First-principles data

CoCu [P-6m2], +2% uniaxial strain along [11-20], other dimensions held by DFT-LDA => DOS within ~0.2 eV of E_F 1.049 states/eV per atom, Fermi-surface average of v_F 3.112 10⁵ m/s, DOS spin polarization near E_F -68.48 %, maximum spin magnetic moment on a single atom 1.574 Bohr magnetons, E_strain 4.622 meV/atom, uniaxial stress σ (positive in tension) 6.112 GPa
rhombohedral Ge1 Mg2 O6 Sn1 [R3, no. 146] by MACE-MPA-0 (machine-learned potential) => c44 69.01 GPa, Poisson's ratio (Voigt–Reuss–Hill average) 0.272, polycrystalline longitudinal elastic wave velocity v_l 7.092 km s⁻¹, transverse sound velocity v_t of the polycrystalline aggregate 3.968 km s⁻¹, Debye temperature from elastic constants 593.0 K
TiIn [P4/mmm] by MS2 => mean atomic volume 18.6 Å³/atom
monoclinic Mo3 O12 W1 [Pm, no. 6], under biaxial strain of +1.2% in the (001) plane by r2SCAN+rVV10 (remark: without LO-TO splitting) => highest optical phonon frequency at Γ 1060 1/cm
rhombohedral lithium aluminum telluride [R3m, no. 160] by GW (G0W0 from PBE) => computed band-gap energy 1.59 eV
Ru4Co [R-3m], -1.2% biaxial strain in the (0001) plane by GGA-PBE => a 2.642 angstrom, lattice constant c 32.54 angstrom, mass per unit volume 11.73 g/cc, average nearest-neighbor distance ⟨d_NN⟩ 2.616 angstrom, smallest first-neighbour distance of ruthenium 2.598 angstrom, maximum first-shell bond length around ruthenium 2.691 angstrom
orthorhombic Ba2 Bi1 O6 Ta1 [Amm2, no. 38], in the unit cell of Pb2BiTaO6 by r2SCAN meta-GGA => computed smallest direct gap 1.225 eV [lab value: Ba2 Bi1 O6 Ta1 (R-3): band gap = 3.2 eV (film, 40 nm, optical absorption)]
rocksalt boron nitride by GGA-PBEsol => computed smallest direct gap 5.808 eV [lab value: BN (hexagonal (layered), P63/mmc): smallest direct gap = 6.42 eV (film, 300 K, photocurrent excitation spectroscopy)]
tetragonal F1 Li1 Nb4 O5 [P4/mmm, no. 123] by GGA-PBEsol => DOS within ~0.4 eV of E_F 0.238 states/eV per atom
double perovskite MgLa2TiO6 by GGA-PBE (remark: doubtful) => hole effective mass (harmonic mean over directions) 1.312 m_e
zincblende zinc sulphide by GW (G0W0 from PBE) => computed band-gap energy 3.36 eV [lab value: band gap = 3.54 eV (sphalerite, 298 K)]
rhombohedral gallium phosphide [R-3m, no. 166], under biaxial strain of +3.6% in the (0001) plane by GGA-PBEsol (remark: doubtful) => mean high-frequency relative permittivity 13.21, isotropically averaged refractive index n(λ → ∞) 3.635 [lab value: unstrained GaP (F-43m): electronic permittivity = 9.084 (single crystal), refractive index = 3.32]